Simulation summary

corundum-type Ga2O3, -0.75% strain applied along the [1-100] axis
functional: DFT (PBEsol)
electron band mass: 0.23 m_e
expt.: Ga2O3 (alpha (corundum, rhombohedral), R-3c): electron mass = 0.297 m_e (film, in the basal plane, infrared ellipsometry)

ordered PbS0.5Se0.5 (space group P4/nmm, No. 129), under biaxial strain of +1.5% in the (001) plane
functional: DFT (PBEsol)
remark: doubtful: the gap is so narrow that the bands may be inverted
electron band mass: 0.12 m_e